| compound | space group | system | theory | remark | result | expt. |
|---|---|---|---|---|---|---|
| NbTiMo2 | F-43m, no. 216 | fixed NbWMo2 cell | DFT (LDA) | - | calculated band gap 0.0 eV | - |
| SrSiO3 | R-3, no. 148 | - | DFT-r2SCAN | - | a-axis lattice constant 4.996 Å; c-axis length 16.16 Å; density ρ 4.670 g/cm^3; mean distance to the closest neighbouring atom 1.913 Å | SrSiO3 (hexagonal SrSiO3): density = 3.65 g/cm³ (single crystal) |
| Bi3SbO4F4 | Cm, no. 8 | - | HSE06+D3(BJ) | doubtful | hole effective mass (harmonic mean over directions) 3.690 m₀ | - |
| NbPd3 | Fmmm, no. 69 | - | BEEF-vdW | - | mean atomic volume 16 Å^3/atom | NbPd3 (I4/mmm): volume = 15.01 Å³/atom (diffraction) |
| ScCuMnGe2 | I-4m2, no. 119 | - | DFT-PBEsol | - | enthalpy of formation -0.4 eV/atom | - |
| Pb3Sn2S2Se3 | R3m, no. 160 | -1.5% biaxial strain parallel to (11-20) | DFT-HSE06 | - | calculated band gap 0.1 eV | - |
| GeS2 | P21, no. 4 | - | DFT-r2SCAN | - | highest zone-center phonon frequency of the computed cell 430.1 cm-1 | - |
| Pd2CuSn | I4/mmm, no. 139 | -1.5% biaxial strain parallel to (010) | DFT-HSE06 | - | mean atomic volume 15 Å^3/atom | - |
| NaMgBN2 | I-4m2 | - | SevenNet-l3i5 (machine-learned potential) | - | mean atomic volume 15 Å^3/atom | - |
| Ca2LaRuO6 | P-1, no. 2 | - | DFT-PBEsol | not the ground state | total magnetic moment per atom 0.3 μB/atom | - |
| AgCd2InSe2S2 | Fmm2 | on the lattice of NaCd2InSe2S2 | DFT-r2SCAN | - | lowest zone-centre optic mode frequency (negative when imaginary) 41.50 cm-1 | - |
| ZnSiP2 | Pna21, no. 33 | - | DFT-PBEsol | - | lowest zone-centre optic mode frequency (negative when imaginary) 81.06 cm-1; mean clamped-ion dielectric constant 10.77; n_avg (long-wavelength limit, mean over directions) 3.281 | ZnSiP2 (I-42d): electronic permittivity = 9.26 (in the basal plane, 300 K, infrared reflectivity), refractive index = 3.06 (at 900 nm, in the basal plane, 300 K) |